At the r2SCAN level, ScFe4As2(001) surface [No. 136] (9.3 Å film) shows a net magnetic moment μ of 1.40 μ_B/atom.
At the SOGGA level, the (110) surface of Y2AuAg3 [P4mm] (7.8 Å film) (remark: doubtful: it includes the strain energy of another functional's geometry) shows an E_surf of 1.13 J m-2.
According to HSE06, Rb3NiO2 [P41212] has a theoretical widest DOS gap near the Fermi level E_F of 2.362 eV, a theoretical occupied-unoccupied gap of 2.362 eV and a largest atomic spin magnetic moment of 0.938 μB.
At the rVV10 level, Bi substituting for Mo in WMoS2Te2 [P21/m] (1 in 4) shows a substitutional energy of 3.10 eV.
At the HSE06 level, the (010) surface of Sr2PdO4 [Pbam] (14.6 Å film) shows an E_surf of 1.52 J m-2.
At the r2SCAN level, Y2RhPd(110) surface [No. 225] (4.8 Å film) shows a theoretical E_g of 0.00 eV.
At the r2SCAN level, TiNi3Si4 [No. 6] shows a lattice parameter a of 5.582 Å, a b-axis lattice constant of 2.939 Å and a unit-cell parameter c of 6.258 Å.
At the r2SCAN level, a neutral palladium vacancy defect (site 4 of 4) in Ti2VPd9 [No. 123] (48-atom cell) shows an average displacement of first-nearest-neighbor atoms away from the defect site of -0.051 Å and a largest host-atom relaxation distance of 0.081 Å.
According to sX-LDA, RaCd2P2(100) surface [No. 139] (8.5 Å film) (remark: doubtful: it includes the strain energy of another functional's geometry) has an E_surf of 0.82 J m-2.
According to PET-OMat-S (machine-learned potential), mercury incorporated on the zinc sublattice in BaCaZnS3 [No. 63] (1 in 6) has a substitutional energy of 1.50 eV.
According to r2SCAN, scheelite-type BaWO4 has a lattice parameter a of 5.653 Å, a unit-cell parameter c of 12.66 Å, a D_calc of 6.323 g/cc, a nearest-neighbor distance averaged over all atoms of 1.952 Å and a mean Ba–neighbor distance (8 nearest neighbors) of 2.765 Å. Experiment gives it a = 5.604, c = 12.708 Å (X-ray powder diffraction) and a density of 6.4 g/cm³ (tetragonal).
According to PBEsol, Ti3W5 [No. 12] has an electronic DOS in a window of about ±0.4 eV centered on the Fermi energy of 0.965 states/eV per atom.
At the SOGGA11 level, hafnium incorporated on the scandium sublattice (site 1 of 3) in Sc3ZrGe2C2 [No. 156] (1 in 12) (remark: doubtful: it includes the strain energy of another functional's geometry) shows a substitutional energy of -0.52 eV.
According to r2SCAN, perovskite YbCoO3 has a lattice parameter a of 5.405 Å, a b-axis lattice constant of 7.257 Å, a unit-cell parameter c of 5.033 Å, a D_calc of 9.422 g/cc, a nearest-neighbor distance averaged over all atoms of 1.969 Å and a shortest interatomic distance of 1.907 Å. When it is measured, a = 5.08, c = 7.318 Å (298 K, on the paper's own axes).
According to PET-OMat-S+D3(BJ) (machine-learned potential), the (100) surface of K2NaNbSe4 [I-42m] (4.0 Å film) has an E_surf of 0.33 J m-2.
According to HSE06, MgCdZnTe3(010) surface [No. 44] (8.9 Å film) has an EA of 3.32 eV.
According to r2SCAN, a neutral platinum antisite on the indium site in Pt9In2Bi [No. 123] (24-atom cell) has an electronic DOS in a window of about ±0.4 eV centered on the Fermi energy of 0.775 states/eV per atom.
According to HSE06, Hg2Mg5CdTe8 [No. 6] (remark: doubtful: it includes the strain energy of another functional's geometry) has a ΔH_mix relative to HgCd3Te4 (R3m) and HgMg3Te4 (R3m) of 0.643 meV atom⁻¹.
According to mBEEF, Na2AgCl3(100) surface [No. 71] (7.9 Å film) (remark: doubtful: it includes the strain energy of another functional's geometry) has an E_surf of 0.34 J m-2.
According to HSE06, FeCo2(110) surface [No. 12] (6.8 Å film) has a work function φ of 4.34 eV.
At the HSE06 level, As substituting for Sn (8-fold site) in La2Rh4AgSn3 [C222] (1 in 9) shows an electronic DOS in a window of about ±0.4 eV centered on the Fermi energy of 0.466 states/eV per atom.
At the LDA level, the (100) surface of MgZn2SSe2 [I-4m2] (9.9 Å film) shows an ionization potential (IP) of 6.09 eV.
According to HSE12s, a (001)-oriented film of PtPd8Sn2 (about 12 Å thick (on the ordered crystal's own axes)) has a theoretical E_g of 0.00 eV.
At the PBEsol level, a (010) film of CaZrO3 (about 10 Å thick (on the ordered crystal's own axes), with Sr for the outermost Ca) shows an ionization potential (IP) of 2.56 eV.